Computed values

Within PET-MAD-S 1.6 (machine-learned potential), ScAlAs<sub>2</sub> (P3m1, No. 156) is found to have a formation enthalpy of -0.79 eV atom⁻¹.
Within r2SCAN meta-GGA, macedonite (PbTiO<sub>3</sub>) is found to have a formation enthalpy of -2.59 eV atom⁻¹. In experiments on it, the formation enthalpy is -1198.7 kJ/mol (macedonite, 298.15 K).
Within DFT (PBEsol), Ni<sub>3</sub>Pb<sub>2</sub>O<sub>2</sub> (R-3m, No. 166) is found to have a formation enthalpy of -0.44 eV atom⁻¹.
cubic Laves phase ZrMo<sub>2</sub> was studied in WC, where its formation enthalpy equals -0.13 eV atom⁻¹. Measurements on it find a formation enthalpy of -17.4 kJ/mol (powder, high-temperature direct synthesis calorimetry).